Calculated properties

GeSi5 [I-4m2] was studied in HSE06@PBE, where its calculated VBM–CBM gap equals 1.10 eV.
The (10-10) facet of As2Ga3P [P63mc, hexagonal] (6.8 Å thick) was studied in HSE06@PBE, where its calculated VBM–CBM gap equals 1.82 eV.
Within HSE06@PBE, SnSi3O8 [C2/m] is found to have a calculated VBM–CBM gap of 5.37 eV.
The (11-20) facet of As2Ga3Sb [P3m1, trigonal] (8.4 Å thick) was studied in HSE06, where its calculated VBM–CBM gap equals 1.49 eV.
Ge2O8SiSn [Immm, orthorhombic] was studied in r²SCAN, where its calculated VBM–CBM gap equals 2.64 eV.
The (010) facet of GeNi2Si [P21/m, monoclinic] (6.7 Å thick) was studied in PBEsol, where its calculated VBM–CBM gap equals 0.00 eV.
Within HSE06@PBE, a 2D form of CdI2-type hafnium diselenide (3 layers thick) is found to have a calculated VBM–CBM gap of 1.16 eV. Experimentally, bulk HfSe2 (P-3m1) has a band gap of 1.31 eV (20 K, transmittance and thermoreflectance).
The (111) facet of Fe-Ir compound FeIr3 [Pm-3m, cubic] (6.5 Å thick) was studied in PBE (remark: doubtful), where its calculated VBM–CBM gap equals 0.00 eV.
Within HSE06@PBE, a 2D form of rhenium silver chloride ReAg2Cl6 [R-3, rhombohedral] (2 layers thick) is found to have a calculated VBM–CBM gap of 2.45 eV.
Within PBE+D3(BJ), a sheet of GeSe2 [P-3m1] (2 layers) is found to have a calculated VBM–CBM gap of 0.00 eV. When bulk GeSe2 (amorphous) is measured, the optical gap is 2.18 eV (298 K, Tauc gap).
the hafnium zirconium nitride Hf5ZrN4 [Pm, monoclinic] was studied in r²SCAN, where its calculated VBM–CBM gap equals 0.00 eV.
The (010) facet of GeSSnTe [Cm, monoclinic] (6.3 Å thick) was studied in BLYP, where its calculated VBM–CBM gap equals 0.57 eV.